formula; space group; case; experimental value; theory; remark; result
ScAlN₂(010) surface; C2/m, No. 12; 4.5 Å film; -; DFT (PBEsol); -; surface energy 3.2 J/m²
CdZnSeTe; R3m, No. 160; -; -; PBE+D4; doubtful: so small a gap may close between the k-points; computed band gap 0.1 eV
Ta4GeC3; P-43m; -; -; r2SCAN meta-GGA; -; density of states within about 0.4 eV of the Fermi level 0.390 states/eV per atom
HfZrS₄; -; neutral antisite Hf on the Zr sublattice in a sheet, 36-atom cell; -; HSE06 hybrid DFT; -; electron affinity 5.1 eV
In2SeS; Pmn21; -; -; DFT (PBE); -; mean electron effective mass 0.33 electron masses
iron monoboride(001) surface; Cmcm, No. 63; 4.4 Å film; bulk FeB (Pnma): band gap = 0 eV (a metal, no gap); DFT (PBE); -; computed band gap 0.0 eV
CaMgF₄; P4/mmm, No. 123; -; -; PET-OMAD-S (machine-learned potential); -; volume 12 Å³ per atom
Na₁₄Mn₂O₉; P-3, No. 147; -; -; LDA+U; -; "computed widest gap near the Fermi level 0.759 eV; computed gap between filled and empty levels 0.759 eV"
monoclinic cobalt monogermanide; -; -; -; DFT (PBE); -; density of states within about 0.2 eV of the Fermi level 0.555 states/eV per atom
zircon-type scandium phosphate; I4₁/amd, No. 141; -; volume = 10.43 Å³/atom (diffraction); DFT (PBEsol); -; volume 10 Å³ per atom
CrTaC2; P-6; -; -; DFT-LDA; -; formation energy 0.1 eV per atom
Mg₃ICl₅; P31m, No. 157; neutral Cu interstitial, 27-atom cell; -; r2SCAN+rVV10; -; "net spin moment of the cell 1 μB; largest spin moment on one atom 0.256 μB"
zirconium diselenide; P6₃/mmc, No. 194; freestanding sheet, 5 layers; -; PBE+D3(BJ); -; "mean distance to the nearest neighbour 2.706 Å; height between the outermost atoms 28.70 Å; mean spacing of the layers 6.328 Å"
hafnium titanate(010) surface; P2₁2₁2, No. 18; 10.2 Å film; -; DFT (PBE); -; ionization potential 6.7 eV
Lu2AlGaB8; Amm2; -; -; SevenNet-l3i5 (machine-learned potential); -; formation energy -0.4 eV per atom
HfNbC₂; P4/mmm, No. 123; neutral Hf vacancy, 32-atom cell, from the pure elements; -; DFT (PBEsol); doubtful; formation energy 7.3 eV